{"compound": "TiSiO4", "space_group": "C2", "system": "+1.5% biaxial strain in the (100) plane", "method": "DFT-PBE", "hole effective mass mh* harmonically averaged over directions [m_e]": 1.583}
{"compound": "cubic STO", "system": "lattice parameters set to BaTiO₃ values", "method": "DFT-PBE", "remark": "doubtful", "hole effective mass mh* harmonically averaged over directions [m_e]": 1.246}
{"compound": "Al1 Ga1 N6 Y4", "space_group": "Cm, monoclinic", "system": "lattice parameters set to In₄AlGaN₆ values", "method": "DFT-r2SCAN", "remark": "doubtful", "hole effective mass mh* harmonically averaged over directions [m_e]": 1.976}
{"compound": "PbSrSn2O6", "space_group": "Fm-3m", "method": "DFT-PBE", "remark": "doubtful", "hole effective mass mh* harmonically averaged over directions [m_e]": 1.218}
{"compound": "Al4 As1 Sb3", "space_group": "P4̄3m, cubic", "method": "DFT-PBEsol", "hole effective mass mh* harmonically averaged over directions [m_e]": 0.161}
{"compound": "Hf3TiS8", "space_group": "Pmm2", "method": "DFT-PBE", "hole effective mass mh* harmonically averaged over directions [m_e]": 0.415, "GH [GPa]": 10.04, "Hill-averaged Young's modulus [GPa]": 24.71, "ν (Hill average)": 0.230, "longitudinal acoustic velocity (polycrystalline average) [km s⁻¹]": 2.557}
{"compound": "Pb2O3", "space_group": "Cmcm", "system": "+2% uniaxial strain along [100], other dimensions held", "method": "DFT-PBEsol", "remark": "doubtful", "hole effective mass mh* harmonically averaged over directions [m_e]": 1.354}
{"compound": "orthorhombic thallium(I) bromide", "expt.": "TlBr (Pm-3m): melting point = 733 K; TlBr (cubic, Pm-3m): hole mass = 0.7 m_e (polaron)", "method": "DFT-r2SCAN", "hole effective mass mh* harmonically averaged over directions [m_e]": 0.475, "melting point [K]": 507.0}
{"compound": "Hf4 S7 Se1", "space_group": "P3m1, trigonal", "system": "biaxial ε∥ = -0.75%, (0001) plane", "method": "revPBE", "hole effective mass mh* harmonically averaged over directions [m_e]": 0.668}
{"compound": "SnGe2Si3N8", "space_group": "C2", "system": "+2% biaxial strain in the (001) plane", "method": "DFT-PBEsol", "remark": "doubtful", "hole effective mass mh* harmonically averaged over directions [m_e]": 1.387}
{"compound": "Hf1 N4 Si2", "space_group": "R3m, rhombohedral", "system": "lattice parameters set to GeSi₂N₄ values", "method": "r2SCAN+rVV10", "hole effective mass mh* harmonically averaged over directions [m_e]": 0.934}
{"compound": "calcite-type magnesium carbonate", "system": "biaxial ε∥ = -1.5%, (112̄0) plane", "method": "DFT-PBE", "remark": "doubtful", "hole effective mass mh* harmonically averaged over directions [m_e]": 3.013}